Calculated properties

Crystal & Space group & Case & lab value & Method & Remark & Result \\
\hline
Co1 Mn1 & Pnma & - & - & HSE06 & - & computed Eg 0.00 eV \\
Al1 Co4 Ti5 & P4/mmm & under biaxial strain of -2% in the (110) plane & - & PBEsol+SOC & - & largest local spin magnetic moment μ_spin 0.576 Bohr magnetons; maximum absolute m_orb over all atomic sites 0.019 Bohr magnetons \\
CoNi3Sn2 & P-3m1 & -3.6% biaxial strain in the (0001) plane, other dimensions held & - & HISS & - & computed Eg 0.00 eV \\
Fe3 Ir3 Pd1 & Cmcm & - & - & r2SCAN & - & mean atomic volume 13.6 Å^3/atom \\
MgCu2O3 & Pmmn & -1% uniaxial strain along [100] & MgCu2O3 (Pmmn): a = 4, b = 9.35, c = 3.19 Å (diffraction, on the paper's own axes) & r2SCAN & - & unit cell dimension a 3.987 Å; length of lattice vector b 9.379 Å; c lattice constant 3.173 Å; ρ 5.582 g/cm3; nearest-neighbor distance averaged over all atoms 1.936 Å; smallest first-neighbour distance of copper 1.908 Å \\
As1 B3 Ga5 N7 & P3m1 & - & - & HISS & - & D(E) averaged from about 0.4 eV below to about 0.4 eV above EF 0.049 states/eV per atom \\
Al1 Mo4 Ti1 & C2/m & under uniaxial strain of -0.75% in the [001] direction & - & r2SCAN & - & unit cell dimension a 9.843 Å; length of lattice vector b 3.178 Å; c lattice constant 6.270 Å; ρ 8.150 g/cm3; nearest-neighbor distance averaged over all atoms 2.652 Å; smallest first-neighbour distance of molybdenum 2.611 Å \\
CdZn2SeTe2 & P3m1 & - & - & TPSSh & - & computed Eg 0.92 eV \\
O2 Pr2 Zr1 & I4/mmm & - & - & HSE06 & doubtful: it relaxed to a cell whose proportions differ from the given one's by over 8% & mean atomic volume 24.6 Å^3/atom \\
C4 Mo1 Zr3 & I4/mmm & - & - & PET-MAD-S 1.6 (machine-learned potential) & - & C44 105.7 GPa; Poisson's ratio (Voigt–Reuss–Hill average) 0.255; longitudinal wave speed cL in a polycrystal 7.663 km/s; vt (polycrystal) 4.393 km/s; θD^el 630.1 K \\
Cu9 Ge1 In2 & P4/mmm & under biaxial strain of +1% in the (110) plane & - & r2SCAN & - & strain perpendicular to the (110) plane -0.809 % \\
Hg2 S4 Si1 & I-42m & - & - & r2SCAN & - & mean atomic volume 24.9 Å^3/atom \\
Pb1 S1 Te2 Zn2 & Imm2 & - & - & r2SCAN & - & computed direct band gap 1.606 eV \\
C4H6Cl10Sn4 & P-1 & - & - & LDA & - & average electron effective mass 1.44 m₀ \\
chalcopyrite MgGeAs2 & - & under 2 GPa & - & AK13 & - & average electron effective mass 0.24 m₀ \\
36H-SiC & P3m1 & -0.5% biaxial strain in the (0001) plane & unstrained SiC (cubic, F-43m): smallest direct gap = 6.0 eV (300 K) & HISS & - & computed direct band gap 4.554 eV \\